{"formula": "Hf3S2SeTe3", "sg": "Cm", "case": "neutral missing tellurium atom (site 3 of 3), supercell size: 27 atoms, reference: pure elements", "xc": "r2SCAN+D3(BJ)", "energy of formation [eV]": 3.31}
{"formula": "AsOF", "sg": "P21/c", "case": "P substituting for As, 1 in 8", "xc": "rVV10", "energy of substitution [eV]": -0.73}
{"formula": "NiAs-type AlAs", "sg": "P63/mmc", "xc": "MN12-SX", "average DOS within approximately ±0.4 eV of the Fermi level [states/eV per atom]": 0.140}
{"formula": "Au4Cu4Ge(001) slab", "sg": "I4/mmm", "case": "film 3.8 angstroms in thickness", "xc": "HISS", "vacuum work function [eV]": 4.68}
{"formula": "CaScMg4Cu4", "sg": "P-1", "xc": "r²SCAN", "V/N [A^3/atom]": 19.8}
{"formula": "1T-hafnium(IV) selenide", "case": "ultrathin sheet, number of layers: 1", "xc": "LDA+SOC", "calculated smallest direct gap [eV]": 1.071, "measured": "bulk HfSe2 (1T, P-3m1): smallest direct gap 2.02 eV (reflectivity)"}
{"formula": "VW(001) slab", "sg": "P4/nmm", "case": "film 12.2 angstroms in thickness", "xc": "r²SCAN", "average nearest-neighbor distance ⟨dNN⟩ [angstrom]": 2.596, "film thickness t from the outermost nuclear positions [angstrom]": 10.25, "shortest interatomic distance [angstrom]": 2.535}
{"formula": "Co3Ga2Al2", "sg": "R-3m", "xc": "SOGGA", "V/N [A^3/atom]": 12.5}
{"formula": "Au3TaSe4", "sg": "P-43m", "xc": "GGA-PBEsol", "hole effective mass mh* harmonically averaged over directions [m_e]": 0.402, "G_Hill [GPa]": 17.80, "Young's modulus (Voigt–Reuss–Hill average) [GPa]": 45.70, "stiffness matrix element C11 [GPa]": 68.47, "stiffness matrix element C12 [GPa]": 18.64, "stiffness matrix element C44 [GPa]": 14.17}
{"formula": "V2W3CN4", "sg": "P3m1", "case": "neutral C vacancy, 40-atom cell", "xc": "HSE06", "remark": "doubtful: the average over energy may be far from the value at the Fermi level itself, and can even change the other way", "average DOS within approximately ±0.4 eV of the Fermi level [states/eV per atom]": 0.364}
{"formula": "FeCoNi2(11-20) slab", "sg": "P-3m1", "case": "film 7.4 angstroms in thickness", "xc": "r2SCAN+rVV10", "remark": "doubtful: it includes the strain energy of another functional's geometry", "surface formation energy [J m⁻²]": 2.82}
{"formula": "VHf2NbC4(010) slab", "sg": "C2/m", "case": "film 4.7 angstroms in thickness", "xc": "HSEsol", "average DOS within approximately ±0.2 eV of the Fermi level [states/eV per atom]": 0.335}